Ru4Zn2SnGe (P4/mmm), on the lattice of Ru4Zn2GaGe; GGA-PBEsol; ab-plane electron-phonon resistivity at 300 K 12.41 uOhm cm; phonon-induced electrical resistivity in the c direction at 300 K 13.73 uOhm cm; electron-phonon coupling constant λ 0.370; electron mean free path at 300 K 5.560 nm
Mo2SSe3 (P-3m1, trigonal), in the unit cell of Ti2SSe3; r2SCAN+rVV10; calculated band gap 0.00 eV
RhPb2 (I4/mcm, tetragonal); HSE06; atomic volume 21.8 A^3/atom [experimental value: volume = 21.64 Å³/atom (diffraction)]
ScHfRuPt (F-43m, cubic); HISS+SOC; atomic volume 17.1 A^3/atom
Nb4Co (Fmmm, orthorhombic); GGA-PBEsol; B0 193 GPa
Zr2Pt2GeSn (R3m); GGA-PBEsol; atomic volume 20.2 A^3/atom
TiSi4TaC6 (P3m1, trigonal), ε_biax = +2.4% in the (10-10) plane; N12; elastic strain energy 17.42 meV per atom; average in-plane stress (σxx + σyy)/2 (tensile > 0) 10.38 GPa
Ba4PI4Br (C2/m, monoclinic), ε_biax = +1.6% in the (100) plane; GGA-PBEsol; elastic strain energy 2.734 meV per atom; average in-plane stress (σxx + σyy)/2 (tensile > 0) 0.585 GPa